{"formula": "GeSi3", "sg": "Pmn21", "case": "-1.5% biaxial strain in the (010) plane", "xc": "GFN1-xTB (tight binding)", "calculated minimum vertical band gap [eV]": 0.249}
{"formula": "ordered Mg0.6Zn0.4O", "sg": "I4/mmm", "xc": "PET-OMat-S (machine-learned potential)", "atomic volume [Å^3/atom]": 10}
{"formula": "InGa2N3", "sg": "P3m1", "case": "+1% biaxial strain in the (0001) plane", "xc": "DFT (PBEsol)", "a [Å]": 3.326, "c lattice constant [Å]": 16.14, "mass density [g/cm³]": 6.366, "average nearest-neighbor distance ⟨dNN⟩ [Å]": 1.987, "smallest first-neighbour distance of indium [Å]": 2.092, "longest In bond length in the first coordination shell [Å]": 2.177}
{"formula": "Cs2Sr2Cl3I3", "sg": "P-4m2", "xc": "DFT (PBEsol)", "remark": "doubtful", "hole effective mass (harmonic mean over directions) [m₀]": 5.491}
{"formula": "2H-SnS2", "sg": "P-3m1", "case": "at 4.5 GPa", "xc": "PBE+D3(BJ)", "atomic volume [Å^3/atom]": 20}
{"formula": "LaYPt4Ga4", "sg": "P4mm", "xc": "r2SCAN meta-GGA", "atomic volume [Å^3/atom]": 19}
{"formula": "sinoite (disilicon dinitride oxide)", "case": "-2% uniaxial strain along [100]", "xc": "DFT-LDA", "softest optical mode frequency at q = 0 (negative if unstable) [1/cm]": 174.9}
{"formula": "M'-type yttrium orthotantalate", "experiment": "formation enthalpy -2067 kJ/mol, or -3.571 eV/atom (M' monoclinic, powder, 298 K, oxide melt solution calorimetry with literature oxide enthalpies)", "xc": "SevenNet-0+D3(BJ) (machine-learned potential)", "formation energy from the elements [eV per atom]": -3.4}
{"formula": "ordered Mg0.75Zn0.25Te0.875Se0.125", "sg": "Imm2", "case": "-0.75% biaxial strain in the (001) plane", "xc": "SevenNet-0 (machine-learned potential)", "atomic volume [Å^3/atom]": 26}
{"formula": "sphalerite (zinc(II) sulfide)", "case": "at 1.5 GPa", "experiment": "ZnS (sphalerite, F-43m): band gap 3.8 eV (p-type)", "xc": "HSE06@PBE", "calculated minimum vertical band gap [eV]": 3.242}
{"formula": "B2Al4PAs5", "sg": "Cm", "xc": "WC", "remark": "doubtful: it includes the strain energy of another functional's geometry", "formation energy from the elements [eV per atom]": -0.2}
{"formula": "ordered InSe0.5S0.5", "sg": "Pmn21", "xc": "RPBE+D3", "calculated bandgap [eV]": 1.0}
{"formula": "ordered Si2.5Ge0.5C2", "sg": "I-4m2", "case": "+1% uniaxial strain along [001]", "xc": "DFT-LDA", "N(E) within ~0.2 eV of EF [states/eV per atom]": 0.136}
{"formula": "BiSbI6", "case": "sheet, +1% uniaxial strain along a shortest lattice vector", "xc": "DFT-LDA", "conduction-band effective mass [m₀]": 0.32}
{"formula": "Hf2TaC3", "sg": "C2/m", "xc": "MACE-MPA-0 (machine-learned potential)", "energy relative to the C2/m ordering with 50% unlike pairs [meV atom⁻¹]": -3.959}
{"formula": "tetragonal PbTiO3", "sg": "P4mm", "xc": "PBE0", "calculated minimum vertical band gap [eV]": 4.423}
{"formula": "L12 NbZn3", "xc": "LAK", "N(E) within ~0.2 eV of EF [states/eV per atom]": 0.344, "average Fermi velocity [10⁵ m/s]": 5.515}
{"formula": "Nb5Mn5Si6", "sg": "P31m", "case": "at 4 GPa", "xc": "DFT (PBE)", "a [Å]": 7.179, "c lattice constant [Å]": 5.021, "mass density [g/cm³]": 6.726, "average nearest-neighbor distance ⟨dNN⟩ [Å]": 2.454, "smallest first-neighbour distance of niobium [Å]": 2.451, "longest Nb bond length in the first coordination shell [Å]": 3.212}
{"formula": "SrFeF4", "sg": "Cmc21", "xc": "PBE+U", "a [Å]": 4.026, "lattice constant b [Å]": 15.23, "c lattice constant [Å]": 5.852}
{"formula": "NaCuB2Te4", "sg": "I422", "xc": "DFT (PBE)", "remark": "doubtful", "N(E) within ~0.2 eV of EF [states/eV per atom]": 0.123}
{"formula": "NbMoS2Se2", "sg": "P3m1", "xc": "GFN1-xTB (tight binding)", "atomic volume [Å^3/atom]": 18}
{"formula": "antiperovskite Ca3SnO", "sg": "Pm-3m", "case": "+0.75% uniaxial strain along [001]", "xc": "DFT-LDA", "softest optical mode frequency at q = 0 (negative if unstable) [1/cm]": 117.2}
{"formula": "TaNbO5", "sg": "P21/m", "xc": "DFT (PBE)", "atomic volume [Å^3/atom]": 14}
{"formula": "NbVN2", "sg": "P4/mmm", "xc": "DFT (PBE)", "remark": "doubtful: it includes the strain energy of another functional's geometry", "formation energy from the elements [eV per atom]": -0.9}
{"formula": "GdPt2Al3", "sg": "P6/mmm", "xc": "PBE+U", "a [Å]": 9.438, "c lattice constant [Å]": 4.223}
{"formula": "beta-InSe", "sg": "P63/mmc", "experiment": "InSe (3-layer polytype, R3m): bulk modulus 24 GPa (single crystal, single-crystal X-ray diffraction under pressure)", "xc": "PBE+D3(BJ)", "compression modulus [GPa]": 27}
{"formula": "CdZn2Te3", "sg": "C2221", "xc": "GLLB-SC", "hole effective mass (harmonic mean over directions) [m₀]": 0.205}
{"formula": "TiSnSe4", "sg": "P2/m", "case": "on the lattice of ZrSnSe4", "xc": "DFT-LDA", "N(EF) [states/eV per atom]": 0.310}
{"formula": "HgCd2SeTe2", "sg": "I-4m2", "xc": "PET-OMAD-S (machine-learned potential)", "elastic tensor component C44 [GPa]": 18.51, "Hill-averaged Poisson ratio": 0.370, "aggregate compressional wave velocity VP [km s⁻¹]": 3.028, "vt (polycrystal) [km s⁻¹]": 1.377, "ΘD (elastic) [K]": 145.2}
{"formula": "GaB2N3", "sg": "Imm2", "case": "+0.8% biaxial strain in the (001) plane", "xc": "DFT (PBEsol)", "atomic volume [Å^3/atom]": 7}
{"formula": "B2 AgCd", "experiment": "volume 18.46 Å³/atom (diffraction)", "xc": "MACE-MPA-0 (machine-learned potential)", "atomic volume [Å^3/atom]": 19}
{"formula": "tetragonal monostrontium ruthenate", "sg": "I4/mcm", "case": "+2.4% uniaxial strain along [110]", "experiment": "SrRuO3 (Pnma): net moment 0.324 μB/atom (roughly, extrapolated to 0 K, by SQUID magnetometry, on a single crystal)", "xc": "DFT-LDA", "net spin moment [μ_B/atom]": 0.1}